First-principles data

r²SCAN gives CuPS3 (#136) (no spin) an average volume per atom of 21.1 Å^3/atom.
r²SCAN+U+rVV10 predicts that tetragonal BaO2 (I4/mmm) has an average volume per atom of 16.3 Å^3/atom. Experiment gives it a volume of 16.33 Å³/atom (diffraction).
r²SCAN gives Co19Ir5 (#187) an average volume per atom of 11.6 Å^3/atom.
r²SCAN+rVV10 predicts that Sr3SiO5 (P4/ncc) has an average volume per atom of 14.2 Å^3/atom. Experiment gives it a volume of 14.32 Å³/atom (diffraction).
r²SCAN gives SrGeO2(OH)2 (#43) an average volume per atom of 11.6 Å^3/atom.
r²SCAN gives O'-form P2O5 an average volume per atom of 11.7 Å^3/atom. As measured, it has a volume of 11.50 Å³/atom (233 K, diffraction).
r²SCAN+rVV10 predicts that Ca4N2Se (#227) has an average volume per atom of 22.2 Å^3/atom.
r²SCAN predicts that CaGeF6 (#148) has an average volume per atom of 14.3 Å^3/atom.
HSE06 predicts that orthorhombic CaHfO3 (#62) has an average volume per atom of 12.7 Å^3/atom.
HSE06 gives Na2ScGaSe4 (#10) an average volume per atom of 23.8 Å^3/atom.
r²SCAN predicts that WFe39Co2Si12As4 (#35) has an average volume per atom of 12.1 Å^3/atom.
r²SCAN+rVV10 gives ordered SbTe0.5Se1.5 (#1) an average volume per atom of 31.7 Å^3/atom.
r²SCAN predicts that Y2HfSnW2O12 (#7) has an average volume per atom of 12.3 Å^3/atom.
r²SCAN+U predicts that Y11W12SbO48 (#8) has an average volume per atom of 13.1 Å^3/atom.
r²SCAN gives Hf2TeO7 (#14) an average volume per atom of 12.3 Å^3/atom.
r²SCAN predicts that CsAsSe2 (#14) has an average volume per atom of 34.5 Å^3/atom. As measured, CsAsSe2 (Pbca) has a volume of 34.04 Å³/atom (diffraction).
r²SCAN+rVV10 predicts that Cs3MgI5 (#140) has an average volume per atom of 46.6 Å^3/atom.
r²SCAN+rVV10 predicts that CsLiScIn3 (#129) has an average volume per atom of 34.5 Å^3/atom.
r²SCAN predicts that NaCu3Ti4O12 (#2) has an average volume per atom of 10.4 Å^3/atom.
r²SCAN+rVV10 gives BeCdPo2 (#122) an average volume per atom of 30.6 Å^3/atom.
r²SCAN predicts that CsW2O6 (Cmmm) has an average volume per atom of 15.2 Å^3/atom.
r²SCAN predicts that ZrVZn4 (#216) has an average volume per atom of 15.3 Å^3/atom.
r²SCAN+rVV10 gives HoErB8 (#65) an average volume per atom of 9.9 Å^3/atom.
r²SCAN gives Li4BaSrCaSi2N6 (C2) an average volume per atom of 12.3 Å^3/atom.